Calculated properties

[r²SCAN] BaSrHf2O6 [P4/mmm]: volume per atom = 14.1 Å3/atom
[r²SCAN] Rh2Pd2SbAs [P4mm], +1% uniaxial strain along [110]: volume per atom = 16.7 Å3/atom
[MACE-MPA-0 (machine-learned potential)] Al4InMn5 [P4/mmm, No. 123]: volume per atom = 14.1 Å3/atom
[r²SCAN] GaAlO3 [C2/c, No. 15], +1.6% (001) biaxial strain: volume per atom = 10.0 Å3/atom
[r²SCAN] Ge2Si3C2 [R3m, No. 160], under 3 GPa: volume per atom = 14.6 Å3/atom
[r²SCAN] UPb [I41/amd]: volume per atom = 26.9 Å3/atom [lab value: volume 27.57 Å³/atom (diffraction)]
[rev-vdW-DF2] Mg2TiVIr2Zn2 [P-4m2]: volume per atom = 14.8 Å3/atom
[r²SCAN] L12-ordered Pt3Co, -1% (110) biaxial strain (remark: doubtful: the cells may be in different spin or electronic states, so their differences needn't come from the stated change): volume per atom = 14.4 Å3/atom [lab value: unstrained Pt3Co (Pm-3m): volume 14.06 Å³/atom (diffraction)]
[r²SCAN] GaAlFe2Cr4 [Pmmn, No. 59]: volume per atom = 11.4 Å3/atom
[r²SCAN+D3(BJ)] C6H14N4O4Te2 [P-1], at 1 GPa: volume per atom = 10.6 Å3/atom
[GGA-PBEsol] PdTi2ZrSi4 [Pm, No. 6], +1.6% (010) biaxial strain: volume per atom = 15.4 Å3/atom
[GGA-PBEsol] PdBaSe3 [P63/mmc, No. 194]: volume per atom = 24.6 Å3/atom